Computed values

With PBEsol+DMFT, we obtain for Hf₂ZrMoC₄ (Pmmm) a largest lasting moment of a d shell in the paramagnet of 0.153 μB, a largest instantaneous moment of a d shell of 1.744 μB and a mass enhancement of the quasiparticles of 1.053.
Calculations on aluminum tetraoxycarbide (Cmc2₁) (+2.25% uniaxial strain along [001], other dimensions held) with CHGNet 0.3.0 (machine-learned potential) yield a lowest optical phonon at the zone centre (negative if imaginary) of 111.0 cm⁻¹.
Calculations on BaLiCu₂ (R3m) with DFT (r2SCAN) yield an energy of formation of 0.04 eV/atom.
With DFT (r2SCAN), we obtain for HfRh2Cu (P4/mmm) an energy of formation of -0.69 eV/atom.
With SCAN0, we obtain for InBiO₃ (R3̄) a calculated smallest direct gap of 3.788 eV.
Calculations on Au₅In (P6̄2m) with PET-MAD-S 1.6 (machine-learned potential) yield an elastic constant C44 of 19.64 GPa, a Poisson's ratio (Hill average) of 0.417, a longitudinal speed of sound in a polycrystal of 2.836 km/s, a transverse speed of sound in a polycrystal of 1.071 km/s and an elastic Debye temperature of 137.1 K.
With r²SCAN+D3(BJ), we obtain for hafnium disulfide (C2/m) a lattice constant a of 6.288 Å, a lattice constant b of 3.632 Å, a lattice constant c of 12.06 Å, a density of 5.941 g/cm³, a mean distance to the nearest neighbour of 2.540 Å and a mean distance from Hf to its 6 nearest neighbours of 2.540 Å. In the lab, HfS2 (hexagonal, P-3m1) shows a density of 6.03 g/cm³ (theoretical density).
Calculations on Ta4Se3S5 (P3m1) (on the lattice of Pd4Se3S5) with rVV10 yield a density of states within about 0.4 eV of the Fermi level of 0.662 states/eV per atom.
With hybrid DFT (HSE06), we obtain for EuBi₂O₄I (P4/mmm) an energy of formation of -1.75 eV/atom.
Calculations on WRu2Ir (Cmcm) with DFT (r2SCAN) yield a density of states within about 0.2 eV of the Fermi level of 0.596 states/eV per atom.
With DFT-LDA, we obtain for AgBi₃S₆ (P1̄) (+1.6% uniaxial strain along [010]) an energy relative to the unstrained cell of 1.296 meV/atom and a uniaxial stress, positive in tension of 1.119 GPa.
Calculations on Mg₃CdS₃Se (Cm) with DFT (r2SCAN) yield a density of 3.091 g/cm³, a mean distance to the nearest neighbour of 2.476 Å, a lattice constant a of 15.03 Å, a lattice constant b of 4.111 Å, a lattice constant c of 7.096 Å and a β of the conventional cell of 118.0 °.
With AM05, we obtain for BaPb₂V₆O₁₈ (C2) (+1.5% shear strain between [001] and [010]) a calculated smallest direct gap of 2.749 eV.
Calculations on Cd₃ZnS₃Te (P3m1) (+1.5% biaxial strain in the (0001) plane) with DFT (PBEsol) yield a volume of 25.9 Å³/atom.
Calculations on Cu₂B₂SSe₃ (C2) with PET-MAD-S 1.6 (machine-learned potential) yield an energy of formation of -0.27 eV/atom.
With MS-B86bl, we obtain for Ag3AlB8 (P6/mmm) a density of states within about 0.4 eV of the Fermi level of 0.223 states/eV per atom.
With DFT (r2SCAN), we obtain for Al5P3As2 (Imm2) (at 1 GPa) a calculated band gap of 1.76 eV.
Calculations on BaAuSn (P6₃/mmc) (+1.5% biaxial strain in the (11-20) plane, other dimensions held) with DFT (r2SCAN) yield a density of states within about 0.2 eV of the Fermi level of 0.982 states/eV per atom, an energy relative to the unstrained cell of 4.127 meV/atom and a mean in-plane stress, positive in tension of 1.305 GPa.
With hybrid DFT (HSE06), we obtain for Mg5S4Se (I4/mmm) a calculated band gap of 3.52 eV.
Calculations on L12 TaRh₃ with RPA@r²SCAN yield an energy of formation of -0.62 eV/atom.
With hybrid DFT (HSE06), we obtain for YLaAl₂O₆ (R3̄) a calculated band gap of 5.59 eV.
With DFT (PBEsol), we obtain for SrCaNBr (P2/m) a calculated band gap of 1.92 eV.
With r²SCAN+D3(BJ), we obtain for copper a calculated band gap of 0.00 eV. In experiments on it, the band gap is 0 eV (a metal, no gap).
With r²SCAN+rVV10, we obtain for AgZn₂InS₄ (I4̄2m) a hole mass (harmonic mean over directions) of 0.402 m_e.
Calculations on In2AgZn (P4mm) with DFT (r2SCAN) yield a density of 8.089 g/cm³, a mean distance to the nearest neighbour of 2.897 Å, a lattice constant a of 3.097 Å, a lattice constant c of 8.625 Å and a mean distance from the In site to its first shell of neighbours of 3.236 Å.
With DFT (PBEsol), we obtain for PdAg₃ (P6₃/mmc) a phonon-limited resistivity at 300 K of 2.1 μΩ cm.
Calculations on VWTaRu (F4̄3m) with PET-OMAD-S (machine-learned potential) yield a shear modulus (Hill average) of 102.3 GPa, a Young's modulus (Hill average) of 269.5 GPa, an elastic constant C11 of 379.8 GPa, an elastic constant C12 of 178.2 GPa, an elastic constant C44 of 103.3 GPa and a Poisson's ratio (Hill average) of 0.317.
With GW (G0W0@HSE06), we obtain for antimony tribromide (P1̄) a calculated smallest direct gap of 3.456 eV.
Calculations on TiV₅C₃ (R3) with DFT-LDA yield a density of states within about 0.2 eV of the Fermi level of 0.816 states/eV per atom.
Calculations on CaLaSe₂ (P4/mmm) with MACE-MPA-0 (machine-learned potential) yield a lowest optical phonon at the zone centre (negative if imaginary) of 75.07 cm⁻¹.
With DFT (r2SCAN), we obtain for NaSr₂LaS₄ (P2/m) (remark: without LO-TO splitting) a top optical phonon of 276 cm-1.
With hybrid DFT (HSE06), we obtain for Sc6TaSbO2 (Fm-3m) a density of states within about 0.2 eV of the Fermi level of 1.015 states/eV per atom.